| formula | space group | system | method | result | experiment |
|---|---|---|---|---|---|
| Y2O2IBr | P4mm | - | HSE06 hybrid DFT | calculated direct band gap 4.77 eV | - |
| Cs4NaHf3H2F19 | P21/m | - | r2SCAN meta-GGA | optical dielectric constant 2.15; minimum optical vibrational frequency -34 cm^-1; frequency of the highest optical mode at the Γ point (LO–TO splitting included) 2933 cm^-1; maximum refractive index n over all polarization directions 1.48; largest principal component of the Born dynamical charge on hafnium 4.96 e | - |
| Zr2HCl6 | #38 | - | optB86b-vdW | calculated bandgap energy 0.00 eV | - |
| NaCl3 | R-3m | - | DD-r2SCANH | calculated bandgap energy 5.00 eV | - |
| Ca2MgCd | #123 | - | r2SCAN meta-GGA | volume 29.4 Å³/atom | - |
| TlPbTeBr | #63 | - | r2SCAN+rVV10 | magnetization M 0.00 μ_B/atom | - |
| Th2Zn | I4/mcm | - | r2SCAN meta-GGA | volume 26.9 Å³/atom | volume = 27.33 Å³/atom (diffraction) |
| ZrAuTl | #216 | - | r2SCAN meta-GGA | optical dielectric constant 23.01; wavenumber of the lowest optical phonon at the Γ point 126 cm^-1; frequency of the highest phonon mode 173 cm^-1 | - |
| Sr3Nb2O7 | #139 | wavelength: 633, thickness: 10 | r2SCAN+rVV10 | lowest principal plasma energy 0.77 eV; width of the transparency window above the lowest plasmon 2.47 eV; reflectance at 633 nm 34 %; plasmonic quality factor −ε1/ε2 at 633 nm 0.32; L* colour parameter 34; a* value 43 | - |
| SrGa4 | I4/mmm | - | DFT (PBEsol) | λ⟨ω²⟩ 72 meV²; Allen–Dynes logarithmic average frequency 11.4 meV | - |
| Ba3ZnS4 | #36 | - | r2SCAN meta-GGA | mass density 4.58 g/cm3; energy above the convex hull of competing phases 156 meV per atom; cohesion energy 4.35 eV per atom | - |
| KAlW2O8 | #164 | - | r2SCAN meta-GGA | mass density 4.96 g/cm3; energy above the convex hull of competing phases 11 meV per atom; cohesion energy 6.15 eV per atom | - |
| defect chalcopyrite HgGa2S4 | #82 | - | r2SCAN+rVV10 | static dielectric constant κ 11.0 | - |
| Cd2ScSbO6 | #146 | - | HSE06 hybrid DFT | volume 12.2 Å³/atom | - |
| Bi2GeSe4 | #166 | - | r2SCAN+rVV10 | calculated bandgap energy 0.66 eV | - |
| AgTeSe | #164 | - | r2SCAN+rVV10, for the best-conducting or the mean polarisation | lowest plasmon energy (best-conducting or mean polarization) 16.95 eV | - |
| SrNiGe3 | #107 | - | r2SCAN meta-GGA | magnetization M 0.00 μ_B/atom | - |
| Sc2Mg | I4/mmm | - | r2SCAN meta-GGA | ΔEf -0.03 eV per atom | - |
| Y2OS2 | P21/c | - | r2SCAN meta-GGA | isotope-pure κph at room temperature, averaged over directions (BTE, r2SCAN) 3.95 W/(m·K); four-phonon contribution to the total scattering rate of heat-carrying phonons at room temperature (BTE, r2SCAN) 4 % | - |
| SeBr2Cl2 | #121 | gap: HSE06, wavelength: 589, thickness: 500 | HSE06 (with r2SCAN's spin-orbit coupling added) | calculated electronic band gap Eg with SOC included 3.19 eV; calculated offset of the smallest direct gap above the band gap in the presence of spin-orbit interaction 0.11 eV | - |
| YAl4B | P6/mmm | - | r2SCAN meta-GGA | calculated bandgap energy 0.00 eV | - |
| MgAgAl | #38 | - | r2SCAN meta-GGA | mass density 4.85 g/cm3; energy above the convex hull of competing phases 18 meV per atom; cohesion energy 2.85 eV per atom; density of states at the Fermi level 0.26 per eV per atom | - |
| TaO2I | #63 | - | r2SCAN+D4, averaged at 300 K | direction-averaged hole mass 0.89 m_0 | - |
| Li2NiH4 | #64 | - | r2SCAN meta-GGA | volume 8.0 Å³/atom | - |